First-principles data

As3Pb2Sb3SnZn3 (Cm, no. 8) was studied in r2SCAN, where its incompressibility equals 47 GPa.
Ba2OS3Sn (Immm, no. 71) was studied in AM05, where its formation enthalpy equals -1.72 eV/atom.
Within PBEsol, Ag2SiS3 (Cmc21) is found to have a direction-averaged hole mass mh (harmonic mean) of 0.759 mₑ.
Within evGW0@r2SCAN, Ge2I6Sr (C2/m, no. 12) ((001) plane strained biaxially by -2%) is found to have a computed band gap Eg of 3.46 eV.
C18H10S4 (P-1, no. 2) (at p = 6 GPa) was studied in rVV10, where its V/N equals 9.6 Å^3/atom.
Within AM05, As2HfTi2Zr (Cmmm, no. 65) (remark: doubtful: it includes the strain energy of another functional's geometry) is found to have an energy per atom referenced to the I4mm atomic arrangement of -0.505 meV per atom.
InLuSr2Te4 (Imma, no. 74) (C2/m ordering, 46% unlike pairs) was studied in PBE0 (remark: doubtful: it includes the strain energy of another functional's geometry), where its energy relative to the P2/m ordering with 46% unlike pairs equals 3.301 meV per atom.
AgAuTa3 (Fmm2, no. 42) (chemically ordered, I4mm) was studied in PET-OMAD-S (machine-learned potential), where its V/N equals 17.2 Å^3/atom.
GaRh2Ti2Zn (C2/m, no. 12) was studied in MACE-MPA-0 (machine-learned potential), where its formation enthalpy equals -0.65 eV/atom.
Within SG4, bridgmanite (magnesium metasilicate) is found to have a Hill shear modulus of 168.1 GPa, a Young's modulus (Voigt–Reuss–Hill average) of 410.1 GPa, a Poisson's ratio (Voigt–Reuss–Hill average) of 0.220, a polycrystalline P-wave velocity of 10.70 km/s and a transverse acoustic velocity vT in polycrystalline form of 6.412 km/s. In experiments on it, the shear modulus is 175 GPa (orthorhombic perovskite (Pbnm), 300 K, Brillouin light scattering), the Poisson's ratio is 0.224 (300 K, isotropic average from Brillouin data of Yeganeh-Haeri), the longitudinal speed of sound is 10.93 km/s (perovskite, isotropic aggregate value) and the transverse speed of sound is 6.53 km/s (perovskite, 298 K). In experiments on MgSiO3 (phase not stated), the Young's modulus is 90 GPa (ceramic).
Within r2SCAN+D3(BJ), AsGa3N5Sb3 (P3m1, no. 156) is found to have a V/N of 17.4 Å^3/atom.
Ge2Pt2U (I4/mmm, no. 139) was studied in PBEsol+SOC, where its computed band gap Eg equals 0.00 eV. Measurements on Ge2Pt2U (CaBe2Ge2 type, P4/nmm) find a band gap of 0 eV (a metal, no gap).
Within HISS, BrIK (Cm, no. 8) is found to have a computed band gap Eg of 2.02 eV.
Within LDA, Ir2GaB2 (I4/mmm) (remark: doubtful: it includes the strain energy of another functional's geometry) is found to have a formation enthalpy of -0.29 eV/atom.
Within SevenNet-0 (machine-learned potential), OScSi (R-3m, no. 166) is found to have a V/N of 14.8 Å^3/atom.
AgTlO2 (R-3m) was studied in SevenNet-l3i5 (machine-learned potential), where its min. optical phonon freq. at Γ (imag. as negative) equals 68.45 1/cm.